Simulation summary

Ba3SrTa2O9 [P-3m1], (0001) in-plane biaxial strain of -4.5% / HSE06@PBE / theoretical E_g (direct): 5.053 eV
PbBi2Se4, sheet, +3% uniaxial strain in its plane, at right angles to a shortest lattice vector, other dimensions held / PBEsol / hole eff. mass (directional harmonic avg.): 0.694 m₀ / strain energy: 4.887 meV/atom / uniaxial stress (tension positive): 2.531 N/m
fcc Ag / PBEsol / elastic stiffness constant C44: 53.49 GPa; vs experiment: C44 46.1 GPa
YNbO4 [P21/c], [001] axis strained by +2.4%, remaining dimensions unchanged / PBE / strain energy: 5.846 meV/atom / longitudinal stress in uniaxial tension (+) or compression (−): 6.130 GPa
Ta2NbAsO10 [Pm] / r2SCAN / theoretical band gap: 0.72 eV
Co3B [P-3m1] / PET-OMat-S (machine-learned potential) / cell volume per atom: 9.6 Å^3/atom; vs experiment: Co3B (Pnma): volume 9.54 Å³/atom (diffraction)
InGa3Sb3As [P3m1] / revPBE / theoretical band gap: 0.00 eV
VCoB2 [I-4m2] / r2SCAN / N(E) within ~0.2 eV of E_F: 0.432 states/eV per atom
Mo [P63/mmc] / optB88-vdW (remark: doubtful: it includes the strain energy of another functional's geometry) / structural energy difference ΔE relative to the bcc phase: 432.1 meV/atom
CaV2O6 [C2/m] / BLYP / formation enthalpy: -2.88 eV/atom; vs experiment: formation enthalpy -2329.3 kJ/mol, or -2.6824 eV/atom (single crystal, 298 K)
In2Ga3As2Sb3 [Cm] / PBEsol / ⟨d⟩ from the Ga site to its 4 NNs: 2.569 Å
Ir2Ni2GeSi3 [Pm] / PBEsol / theoretical band gap: 0.00 eV